DFT results

| formula | symmetry | case | theory | remark | ω_max(Γ) [1/cm] | lab value |
|---|---|---|---|---|---|---|
| Cd2Al | Cmmm | on the lattice of Zn2Al | r2SCAN | without LO-TO splitting | 334 | - |
| α-Bi2SeO5 | - | ε_biax = +0.8% in the (100) plane | r2SCAN+D3(BJ) | without LO-TO splitting | 817 | - |
| orthorhombic Sr2ZnSi | No. 38 | - | PBEsol | without LO-TO splitting | 258 | - |
| aluminum nitride | - | -0.5% [0001] uniaxial strain | r2SCAN | without LO-TO splitting | 744 | AlN (F-43m): highest zone-centre phonon = 646 cm⁻¹ (film, infrared spectroscopic ellipsometry) |
| monoclinic WV3Si3Ge | No. 6 | - | PET-OMat-S (machine-learned potential) | without LO-TO splitting | 414 | - |
| tetragonal Cu2HgPbS4 | No. 121 | P = 3 GPa | SevenNet-0 (machine-learned potential) | without LO-TO splitting | 278 | - |
| tetragonal ScAuAg | No. 107 | - | PBEsol | without LO-TO splitting | 224 | - |
| rhombohedral PbSnSSe | No. 160 | - | N12 | without LO-TO splitting | 221 | - |
| Zn2Si | Fm-3m | -2% biaxial strain in the (001) plane | HSE12s | without LO-TO splitting | 244 | - |
| orthorhombic TaNb3Mo4 | No. 47 | -0.8% [010] uniaxial strain | PBEsol | without LO-TO splitting | 258 | - |
| tetragonal Ga2AlSb3 | No. 119 | +3.6% [100] uniaxial strain | r2SCAN | without LO-TO splitting | 324 | - |
| Rb2HgF5 | P4/mmm | - | HSE06 | without LO-TO splitting | 451 | - |